Calculated properties

r²SCAN run on Ru2ZnGe(110) surface (space group #123), 4.2 Å slab finished: N(E) within ~0.2 eV of EF = 1.464 states/eV per atom
revPBE+D3 run on A-type Lu2O3(0001) surface (space group #164), 11.5 Å slab (remark: doubtful: it includes the strain energy of another functional's geometry) finished: surface energy per unit area = 1.1 J m⁻²
PBE+D3(BJ) run on SnPbSi2CGe3 (space group Pm) finished: computed energy gap = 0.0 eV
PBEsol run on Ag, (111) film, ~12 Å thick finished: a = 2.867 angstrom, avg. NN distance rNN = 2.867 angstrom, height difference Δz between the highest and lowest atoms = 9.376 angstrom
PBEsol run on TaNbN2 (space group P-6m2), (11-20) surface, 5.9 Å film finished: work function φ = 4.3 eV
SevenNet-l3i5+D3(BJ) (machine-learned potential) run on CdInAlO4 (space group #160) finished: minimum optical phonon frequency ω_min at the Γ point (imaginary modes negative) = 67.65 1/cm
HSE06 run on HfZrSSe3 (space group P3m1), neutral Zr-on-Se antisite (site 2 of 3), 24-atom cell (remark: doubtful: the moment doesn't fit the electron count, so bands are partly filled on this k-mesh) finished: computed largest energy gap near the Fermi level = 0.406 eV, computed gap between the highest occupied and lowest unoccupied levels = 0.000 eV, cell spin magnetic moment = 1 Bohr magnetons, largest single-site spin moment (m_max) = 0.134 Bohr magnetons
PBEsol run on SnGeSSe(11-20) surface (space group #160), 4.0 Å slab finished: computed smallest direct gap = 1.446 eV
PBEsol run on anti-NiAs-type RhB, neutral point defect C_i, 32 atoms per supercell finished: N(E) within ~0.4 eV of EF = 0.214 states/eV per atom
PBE run on HfTaSe3Te (space group #6), neutral point defect v_Se (site 4 of 6), 24-atom cell, μi = μi(pure element) (remark: doubtful: it includes the strain energy of another functional's geometry) finished: formation energy E_f = 3.5 eV
r²SCAN run on SiSn (space group #44), neutral point defect v_Sn (site 1 of 3), supercell size: 30 atoms, chemical potential limit: Si-rich finished: formation energy E_f = 1.5 eV
r²SCAN run on SnSeTe, sheet finished: N(E) within ~0.4 eV of EF = 0.280 states/eV per atom
r2SCAN+D3(BJ) run on InSe (space group #2) finished: mean atomic volume = 27 Å³/atom
HSE06@PBE run on In2SeS (space group #160) finished: computed smallest direct gap = 1.133 eV
revPBE run on TlIn(11-20) surface (space group #166), 5.2 Å slab finished: N(E) within ~0.2 eV of EF = 0.624 states/eV per atom
HSE06@PBE run on InAlPAs(11-20) surface (space group #160), 8.2 Å slab finished: CBM depth below vacuum = 3.8 eV
LDA run on KMo2AgC2 (space group #187), neutral point defect v_Ag, 24-atom cell, μi = μi(pure element) (remark: doubtful: it includes the strain energy of another functional's geometry) finished: formation energy E_f = 1.8 eV
WC run on vacancy-ordered double perovskite Cs2ZrI6(111) surface, 20.0 Å slab finished: ionisation energy = 5.5 eV
PBE+SOC run on Si6C5Ge (space group #8), point defect Ga_Si (site 2 of 6), 16.7% Ga doping finished: N(E) within ~0.4 eV of EF = 0.089 states/eV per atom
PBE run on In3Ag (space group #139) finished: mean atomic volume = 24 Å³/atom
r2SCAN+D3(BJ) run on TaWS3Se (space group #156), point defect Cl_S (site 2 of 3), 1-in-12 replacement finished: N(E) within ~0.4 eV of EF = 0.342 states/eV per atom
LDA run on YAlO3 (space group #148) (remark: doubtful) finished: electron effective mass m* = 0.67 m_e
PBE+D3(BJ) run on AlGaSb2 (space group P-4m2) finished: shear modulus (VRH average) = 29.93 GPa, E_Hill = 75.53 GPa, mixing energy relative to GaSb and AlSb in the F-43m structure = 3.371 meV/atom, ν (Hill average) = 0.262, polycrystalline longitudinal elastic wave velocity vl = 4.363 km/s, S-wave velocity of the polycrystalline material = 2.478 km/s
optB88-vdW run on beta-Si3N4 (space group P63/m) finished: computed smallest direct gap = 4.592 eV [experiment: Si3N4 (c (cubic), Fd-3m): band gap 4.8 eV]
PBE run on HfZrO4 (space group #7), point defect F_O (site 4 of 4), 12.5% F doping (remark: doubtful) finished: a = 5.259 angstrom
PBE+D3 run on 4H-PbI2 (space group #186), point defect Bi_Pb, 1-in-8 replacement (remark: doubtful: the moment doesn't fit the electron count, so bands are partly filled on this k-mesh) finished: cell spin magnetic moment = 0.556 Bohr magnetons, largest single-site spin moment (m_max) = 0.267 Bohr magnetons
WC run on GeC2Si5 (space group #38) finished: N(E) within ~0.4 eV of EF = 0.167 states/eV per atom
r2SCAN+D3(BJ) run on Sb4S3Se3 (space group #6), neutral point defect v_Sb (next to 3 S and 3 Se), 40 atoms per supercell finished: average outward movement of the atoms coordinating the defect site = -0.247 angstrom, maximum host-atom displacement = 1.952 angstrom
PBEsol run on InGaAl2O6 (space group Pm) finished: E_form = -2.4 eV atom⁻¹
PBEsol run on LaRu2Al2B (space group #123), point defect Co_Ru, 1-in-8 replacement finished: substitutional energy = 0.5 eV
r²SCAN run on WAl5(10-10) surface (space group #182), 8.4 Å slab (remark: doubtful: it includes the strain energy of another functional's geometry) finished: surface energy per unit area = 2.2 J m⁻²
PBEsol run on YNi2Si2 (space group #139) finished: mean atomic volume = 15 Å³/atom [experiment: volume 14.97 Å³/atom (diffraction)]